LDA predicts that InGaO3 (space group R-3) (+3.6% biaxial strain in the (0001) plane) has an average volume per atom of 11.4 Å3/atom. Experiment gives unstrained InGaO3 (P63/mmc) a volume of 11.42 Å³/atom (diffraction). LDA predicts that KLaTi2O6 (space group #38) has an electron effective mass m* of 0.89 mₑ. GGA-PBEsol gives Ag12Sn3Sb (space group #25) a length of lattice vector a of 4.752 Å, a unit cell dimension b of 5.973 Å, a c of 10.29 Å, a crystallographic density Dx of 10.07 g/cm³ and an average nearest-neighbor distance of 2.918 Å. HSE06@PBE predicts that Zn2SSe (space group #8) (+0.5% (100) biaxial strain) has a calculated band gap of 2.75 eV.